Simulation summary

compound, symmetry, theory, remark, calculated bandgap [eV], measured
Ti2CN, "P4/mmm, tetragonal", r2SCAN, -, 0.00, -
Fe(BF4)F, C2/c, r²SCAN+U, -, 3.96, -
ZrSc3O6, "P21/m, monoclinic", r2SCAN, -, 0.00, -
PtSr3O6, "R-3, rhombohedral", r2SCAN, -, 0.00, -
TiLa4O4Se4, "C2/m, monoclinic", r2SCAN, -, 0.83, -
monoclinic lithium zirconate, -, r2SCAN, -, 4.47, "smallest direct gap = 5.5 eV (powder, UV-vis diffuse reflectance)"
IrNd2NaO6, "P21/c, monoclinic", r2SCAN, 4f levels left out, 0.35, -
NdCsS2, "R-3m, rhombohedral", r²SCAN+rVV10, 4f levels left out, 2.40, -
Ti2Ba3O7, "I4/mmm, tetragonal", r2SCAN, -, 2.31, -
terbium titanate, "Fd-3m, cubic", r2SCAN, 4f levels left out, 3.28, -
Ga2Ag2TeSe3, "C2, monoclinic", r²SCAN+rVV10, -, 0.82, -
PtNiSi2, "P21/m, monoclinic", r2SCAN, -, 0.00, -